Computed values

## C5H5I3GaN (P21/c)
r2SCAN+D3(BJ) results
remark: doubtful
electron effective mass m*: 4.62 mₑ

## perovskite KNiF$_{3}$ (Pm$\bar{3}$m)
DFT (r2SCAN) results
unit-cell parameter a: 3.994 angstrom
mass density: 4.035 g/cm3
⟨d$_{NN}$⟩: 2.162 angstrom
shortest K nearest-neighbour distance: 2.824 angstrom
longest center-to-vertex distance in the K coordination polyhedron: 2.824 angstrom
experiment: a = 4.01 Å, density = 3.99 g/cm³ (perovskite)

## tetragonal intermetallic YFeCd$_{5}$ (P4/mmm), (110)-plane biaxial strain: -0.8%
HSE12 results
remark: not the ground state
net magnetization: 0.00 μB per atom

## tetragonal TaGeNi$_{12}$Ga$_{2}$ (I4/mmm), (001)-plane biaxial strain: -3%
DFT (r2SCAN) results
out-of-plane strain normal to (001): 3.851 %

## monoclinic intermetallic MnCo$_{6}$ (C2/m)
HISS results
near-Fermi-level density of states (DOS, window half-width ≈ 0.2 eV): 0.196 states/eV per atom
spin polarization near the Fermi level: 3.43 %
largest local magnetic moment (spin contribution): 3.723 μB

## triclinic C$_{16}$H$_{8}$N$_{2}$ (P$\bar{1}$)
PET-OMat-S+D3(BJ) (machine-learned potential) results
E$_{form}$: 0.05 eV per atom

## tetragonal intermetallic SrPt$_{2}$GaAl (I$\bar{4}$m2)
DFT (r2SCAN) results
E$_{form}$: -0.98 eV per atom

## tetragonal TiNbAs (titanium niobium arsenide) (P4/nmm)
r2SCAN+SOC results
E$_{form}$: -0.55 eV per atom